Simulation summary

formula & space group & system & functional & result & measured \\
\hline
KNb8O14 & P2/m & - & r²SCAN & volumetric mass density 5.44 g/cm^3; energy relative to the most stable decomposition products 66 meV/atom; energy of cohesion 6.61 eV atom⁻¹; electronic DOS g(E$_F$) 0.11 per eV per atom & - \\
N$_2$ScSnZr$_2$ & P6$_3$/mmc, no. 194 & neutral vacancy on the N sublattice & r²SCAN & total magnetic moment change ΔM upon vacancy formation 0.00 μ_B & - \\
BaNd2In2O7 & P42/mnm & - & HSE & volumetric mass density 7.14 g/cm^3; energy relative to the most stable decomposition products 6 meV/atom & - \\
B$_3$Ga$_2$O$_9$Tl & P$\bar{6}$2c, no. 190 & - & G₀W₀@r2SCAN & calculated electronic energy gap E$_g$ in the G0W0 approximation 4.39 eV & - \\
O$_7$PtTa$_2$ & C2/c, no. 15 & - & r²SCAN & volumetric mass density 9.61 g/cm^3; energy relative to the most stable decomposition products 21 meV/atom; energy of cohesion 6.48 eV atom⁻¹ & - \\
perovskite BaS$_3$Zr & - & - & an optimally tuned hybrid with spin-orbit coupling & calculated energy gap 2.0 eV & band gap = 1.85 eV (distorted perovskite, ceramic, optical measurement) \\
NaLi5Mg2V8B18F2 & P3m1 & - & r²SCAN & area fraction of the dominant facet family in the Wulff shape 73 %; elongation of the equilibrium crystal habit 1; Wulff crystal sphericity 0.59 & - \\
O$_7$Ti$_5$ & C2/m, no. 12 & - & r²SCAN & shear modulus of elasticity 112 GPa; Young's modulus 285 GPa & - \\
Pb8RhTi15O39F & Cm & - & r2SCANh & magnetic moment per atom 0.0 Bohr magnetons per atom & - \\
Se$_5$SnSr$_2$ & P2$_1$2$_1$2, no. 18 & - & r2SCAN+rVV10 & calculated energy gap 1.3 eV & - \\
CaCo$_7$F$_{16}$ & I422, no. 97 & - & HSE & magnetic moment per atom 0.1 Bohr magnetons per atom & - \\
WMo2C2O2 & R-3m & - & r²SCAN & shear modulus of elasticity 55 GPa; Young's modulus 140 GPa & - \\